C6H13NO4 (P2/c): calculated and measured properties

Volume
- calculated, r²SCAN+rVV10: 8.66 Å³/atom
- experiment: 9.75 Å³/atom (298 K, diffraction)
- experiment: 9.14 Å³/atom (220 K, diffraction)